Computed values

| crystal | symmetry | system | expt. | method | volume per atom [Å^3/atom] |
|---|---|---|---|---|---|
| O12Si3Sn2Ti | P2 | +2% equibiaxial strain in (100) | - | DFT (PBEsol) | 15.6 |
| In4Al4P4Sb3As | R3m | -1% biaxial strain in the (0001) plane | - | DFT (PBE) | 26.9 |
| S5TaV | I4mm | at 2 gigapascals | - | DFT (PBEsol) | 29.8 |
| C2HfSi | Cm | -3% equibiaxial strain in (001) | - | PET-MAD-S 1.6 (machine-learned potential) | 11.4 |
| cristobalite-type BO4P | - | - | volume = 10.38 Å³/atom (diffraction) | DFT-LDA | 9.8 |
| O2Si | Pna2_1 | - | O2Si (P3121): volume = 12.62 Å³/atom (diffraction) | DFT (PBE) | 15.5 |
| HfZrN2 | C2/m | - | - | DFT (PBEsol) | 11.6 |
| HgPb3S5Sn | I4mm | - | - | PET-OMAD-S (machine-learned potential) | 24.4 |
| Mg2Zn3O5 | Imm2 | -1% biaxial strain in the (001) plane | - | DFT (PBEsol) | 11.8 |
| AgF4Fe | Cmmm | [100] axis strained uniaxially by -1% | - | PBE+U | 15.1 |
| 1T-PtTe2 | - | -1% equibiaxial strain in (10-10) | unstrained PtTe2 (P-3m1): volume = 24.43 Å³/atom (diffraction) | rev-vdW-DF2 | 25.6 |
| ordered Sc0.5In0.5N | R-3m | - | - | DFT (PBE) | 12.3 |
| CuZr | Pm-3m | - | - | DFT (PBEsol) | 16.8 |
| Cu2O2Sr | I4_1/amd | -2% equibiaxial strain in (110) | - | r2SCAN meta-GGA | 14.5 |
| Al2As3Ga | Imm2 | +2% equibiaxial strain in (001) | - | PET-MAD-S 1.6 (machine-learned potential) | 23.4 |
| KLaO6Ti2 | Pmm2 | [001] axis strained uniaxially by -1.2% | - | DFT (PBE) | 12.2 |
| Ga6TiW | C2/m | - | - | PET-OMat-S (machine-learned potential) | 15.6 |
| BrPb2Sb | P3m1 | +1.5% equibiaxial strain in (0001) | - | PET-OMat-S (machine-learned potential) | 40.2 |
| zincblende SZn | - | - | volume = 20.51 Å³/atom (diffraction) | DFT (PBEsol) | 19.2 |
| Ag2Te | F-43m | - | Ag2Te (P21/c): volume = 22.61 Å³/atom (diffraction) | r2SCAN meta-GGA | 24.0 |
| SbAlO3 | P4mm | - | - | rev-vdW-DF2 | 11.5 |
| ordered Cd0.5Hg0.25Zn0.25Te | P3m1 | P3m1 site ordering, fraction of unlike pairs = 10% | - | r2SCAN meta-GGA | 33.6 |
| TaNbVN3 | Pm | -1.2% biaxial strain in the (100) plane | - | r2SCAN meta-GGA | 10.0 |
| Pt2Se6Zr | P-3m1 | - | - | PBE+D3(BJ) | 21.4 |